Compound  Symmetry  Functional  Result  experiment
Ag9 Au1 Pd2  P1̄, triclinic  r²SCAN  energy of formation -0.06 eV/atom  -
Ag2 Cu1 O7 P2  C2/c, monoclinic  r²SCAN  shear modulus 13.0 GPa; Young's modulus 36.3 GPa; Poisson ratio 0.39; density 4.67 g/cm³; hydrostatic bulk modulus 45.2 GPa; universal anisotropy index 3.9  -
Mn1 P1 S1  P2₁/c, monoclinic  r²SCAN  shear modulus 83.2 GPa; Young's modulus 199 GPa; Poisson ratio 0.20; density 4.37 g/cm³; hydrostatic bulk modulus 105 GPa; universal anisotropy index 0.97  -
LaBS3  Pna21  HSE06  calculated band gap 3.47 eV  band gap 3.18 eV
Ge13 Ir4 Tb3  Pm3̄n, cubic  r²SCAN  mean Bader basin volume (Tb) 16.1 Å³; mean Bader basin volume (Ir) 20.6 Å³; mean Bader basin volume (Ge) 17.9 Å³  -
Ca2Pd2Ga  Immm  r²SCAN  volume 21.5 Å³/atom  -
Al2 O9 Sr3 Zr1  P3̄m1, trigonal  r²SCAN  quadrupole coupling size (Zr) 11.2 MHz; highest NQR line (Zr) 3.37 MHz  -
Al4 C3 N1 V8  P3̄m1, trigonal  r²SCAN  energy of formation -0.66 eV/atom  -